Simulation summary

Formula; Space group; Case; Theory; Remark; Result; expt.
cubic manganese iron silicide MnFe₂Si; Fm3̄m; +1.6% biaxial strain in the (110) plane, other dimensions held; WC; -; net moment 0.75 μB/atom; unstrained MnFe2Si (L2_1, Fm-3m): saturation moment per atom = 0.44 μB
monoclinic InAlPAs; Cc; -; HSE06 hybrid DFT; -; energy of formation -0.51 eV/atom; -
orthorhombic lanthanum zirconium scandium germanide La₂ZrScGe₂; Immm; -; PET-OMat-S (machine-learned potential); without LO-TO splitting; top optical phonon 220 cm-1; -
hexagonal titanium sulfide TiS₂; P6₃mc; -; r2SCAN+D3(BJ); -; lowest optical phonon at the zone centre (negative if imaginary) 29.39 cm⁻¹; -
tetragonal magnesium zinc oxide Mg₅ZnO₆; P4/mmm; -; r2SCAN meta-GGA; -; volume 9.3 Å³/atom; -
In5P2As2Sb; R3m; -; HSE06 hybrid DFT; -; energy of formation -0.29 eV/atom; -
NbPt2; Immm; -; CHGNet 0.3.0 (machine-learned potential); doubtful: it relaxed to a cell whose proportions differ from the given one's by over 8%; lowest optical phonon at the zone centre (negative if imaginary) 21.94 cm⁻¹; -
alpha-Ti; -; +1% uniaxial strain along [11-20]; GFN1-xTB (tight binding); -; lowest optical phonon at the zone centre (negative if imaginary) 151.8 cm⁻¹; -
monoclinic scandium vanadium oxide ScVO₄; P2/c; -; r2SCANh; -; computed band gap 3.08 eV; ScVO4 (I41/amd): optical gap = 3.49 eV (77 K, lowest band of the luminescence excitation spectrum)
ZrSn3S7Se; P3m1; -; PET-MAD-S 1.6+D3(BJ) (machine-learned potential); -; volume 23.2 Å³/atom; -
triclinic Te₂O₂I₇Br; P1; -; r2SCAN+rVV10; -; volume 37.5 Å³/atom; -
orthorhombic intermetallic Ta₃Pt₄Cu; Pmmm; on the lattice of Ta3Ru4Cu; r2SCAN meta-GGA; -; density of states within about 0.2 eV of the Fermi level 0.656 states/eV per atom; -